Calculated properties

compound	space group	measured	theory	remark	elastic stiffness coefficient c$_{33}$ [GPa]	elastic stiffness coefficient c$_{44}$ [GPa]	elastic stiffness coefficient c$_{66}$ [GPa]
rocksalt YbSe	-	-	revPBE	-	114	27.5	27.5
wolframite InNbO$_4$	-	-	MS2	-	283	66.1	56.5
Bi2ZnB2O7	Pba2, No. 32	-	r2SCANh	-	184	60.7	50.3
spinel-type K$_2$Hg(CN)$_4$	-	-	revTPSS	-	19.5	3.0	3.0
monoclinic LiCrGe$_2$O$_6$	P2$_1$/c, No. 14	-	B3LYP	-	160	65.2	73.1
pyrite FeS$_2$	Pa$\bar{3}$, No. 205	C44 = 105.2 GPa (pyrite, single crystal, 298 K)	OFR2	-	419	118	118
zircon-type CeVO$_4$	-	-	r2SCAN0	-	320	41.5	8.1
monoclinic Ca$_4$LaO(BO$_3$)$_3$	Cm, No. 8	-	r2SCAN0	-	167	35.0	51.4
cubic RbCaF$_3$	Pm$\bar{3}$m, No. 221	-	PBE0	-	109	20.8	20.8
rock-salt YbS	Fm-3m	-	optB86b-vdW	-	187	39.1	39.1
epsilon-FeSi	P213	C44 = 139.2 GPa (single crystal, 6.5 K, ultrasonic pulse-echo)	rev-vdW-DF2	-	386	157	157
tistarite (Ti$_2$O$_3$)	-	-	r²SCAN	-	319	111	98.8
magnesite (MgCO$_3$)	R$\bar{3}$c, No. 167	C33 = 157 GPa (Brillouin scattering), C44 = 58.4 GPa (Brillouin scattering), C66 = 93 GPa (Brillouin scattering)	LDA	-	164	62.5	98.3
filled skutterudite LaFe$_4$Sb$_{12}$	-	-	PBE0	perhaps far from converged in the k-mesh	134	44.1	44.1
rocksalt CaO	Fm$\bar{3}$m, No. 225	C44 = 80.03 GPa (single crystal, 300 K, resonant ultrasound spectroscopy)	AM05	-	217	77.8	77.8
rock-salt SrO	Fm-3m	C44 = 59 GPa (cubic, single crystal, 300 K)	vdW-DF-cx	-	188	53.1	53.1